Simulation summary

DFT (PBE) run on Ag3BiS3 (R3c) finished: calculated electronic band gap = 0.91 eV
r²SCAN+rVV10 run on CrReS6 (P4/m) finished: calculated electronic band gap = 0.00 eV
HSE06@PBE run on Ga8Se5S3 (Pm) finished: calculated electronic band gap = 1.87 eV
WC run on Li2I3 (R-3c) finished: calculated electronic band gap = 0.00 eV
HSE03 run on InTe, 2D sheet finished: calculated electronic band gap = 1.83 eV
rVV10 run on NiAs-type TiS finished: calculated electronic band gap = 0.00 eV
WC run on Si2N2O (Cmc21), +3% biaxial strain in the (100) plane finished: calculated electronic band gap = 4.75 eV
HSEsol run on HfWS2Se2, 2D sheet finished: calculated electronic band gap = 0.00 eV
DFT (PBEsol) run on ScPdSb (F-43m), lattice fixed to that of ScNiSb finished: calculated electronic band gap = 0.33 eV; vs experiment: unstrained ScPdSb (F-43m): band gap = 0.23 eV
DFT-LDA run on WMoS2Se2 (P-3m1), -1% uniaxial strain along [1-100] finished: calculated electronic band gap = 0.37 eV; vs experiment: WMoS2Se2 (alloy, P63/mmc): optical gap = 1.74 eV (nanostructure, UV-Vis absorbance)
r2SCAN meta-GGA run on NdOBr (Cmme) finished: calculated electronic band gap = 1.75 eV
DFT (PBEsol) run on Cu2In2SSe3 (C2), biaxially strained by +4.5% in the (100) plane, cell otherwise fixed finished: calculated electronic band gap = 0.00 eV; vs experiment: CuInSe1.5S0.5 (alloy, I-42d): band gap = 1.1 eV (film, 295 K, optical transmission)
DFT (PBE) run on rhombohedral AgSbTe2 finished: calculated electronic band gap = 0.00 eV; vs experiment: AgSbTe2 (rocksalt, Fm-3m): band gap = 0.01 eV
GW (G₀W₀@PBE) run on SnSiC2 (P63mc), -1.5% uniaxial strain along [0001], other dimensions held finished: calculated electronic band gap = 1.79 eV
DFT (PBEsol) run on CaMgGe2Si2 (R3m), -3% uniaxial strain along [1-100] finished: calculated electronic band gap = 0.00 eV
DFT (PBEsol) run on Hf2ZrTiO8 (Cmmm) finished: calculated electronic band gap = 2.58 eV